Computed values

MgLiCsS2 [C2/m] / DFT (LDA) / formation energy from the elements -1.59 eV/atom
Al2In3As3Sb2 [R3m] / hybrid DFT (HSE06) / formation energy from the elements -0.33 eV/atom
In4O4I3Br [Cm] / r2SCAN+D3(BJ) / formation energy from the elements -1.41 eV/atom
Sn2Ge2Se3Te [Pm] / r2SCAN+rVV10 / formation energy from the elements -0.26 eV/atom
RuCoGa2 [P4/mmm] / r2SCAN+rVV10 / formation energy from the elements -0.30 eV/atom
ordered GaSe0.75S1.25 [P1] / MS0 (remark: doubtful: it includes the strain energy of another functional's geometry) / formation energy from the elements -0.47 eV/atom
YGaF6 [Fm-3m] / DFT (LDA) (remark: doubtful: it includes the strain energy of another functional's geometry) / formation energy from the elements -3.56 eV/atom
GaAl3Sb3As [Pm] / TPSS (remark: doubtful: it includes the strain energy of another functional's geometry) / formation energy from the elements -0.18 eV/atom
AlIn2BN4 [Amm2] / mBEEF / formation energy from the elements -0.33 eV/atom
CoNi2Ge3 [P4/mmm] / LAK (remark: doubtful: it includes the strain energy of another functional's geometry) / formation energy from the elements 0.18 eV/atom
Ca6LaSr3Ba2 [I4mm] / optB88-vdW / formation energy from the elements 0.02 eV/atom
Al3PtHf3Si2 [P-62m] / DFT (r2SCAN) / formation energy from the elements -0.76 eV/atom
cubic gallium(III) antimonide / DFT-PBEsol / formation energy from the elements -0.12 eV/atom; vs measured: formation enthalpy = -41.9 kJ/mol, or -0.217 eV per atom
Hf3La [Cmmm] / hybrid DFT (HSE06) / formation energy from the elements 0.34 eV/atom
InCuPtMg [F-43m] / DFT (r2SCAN) / formation energy from the elements -0.46 eV/atom
silver tetrathiotungstate [I-42m] / optB88-vdW / formation energy from the elements -0.42 eV/atom
Ni3Cd2Si [R-3m] / rSCAN (remark: doubtful: it includes the strain energy of another functional's geometry) / formation energy from the elements -0.21 eV/atom
TaAl2C3 [P-3m1] / DFT (LDA) / formation energy from the elements 0.06 eV/atom
Au3Co2NiO6 [C2/m] / GAM (remark: not the ground state; doubtful: it includes the strain energy of another functional's geometry) / formation energy from the elements -0.26 eV/atom
Ca4N2HCl [R-3m] / r2SCAN+SOC / formation energy from the elements -1.39 eV/atom
LiNa3Cl2I2 [C2] / DFT (r2SCAN) / formation energy from the elements -1.75 eV/atom
MnCoNiZn [F-43m] / PET-OMat-S (machine-learned potential) / formation energy from the elements -0.12 eV/atom
TaNbCSn [P-3m1] / PET-MAD-S 1.6 (machine-learned potential) / formation energy from the elements -0.47 eV/atom
Ga4CaO7 [C2/c] / DFT (r2SCAN) / formation energy from the elements -2.31 eV/atom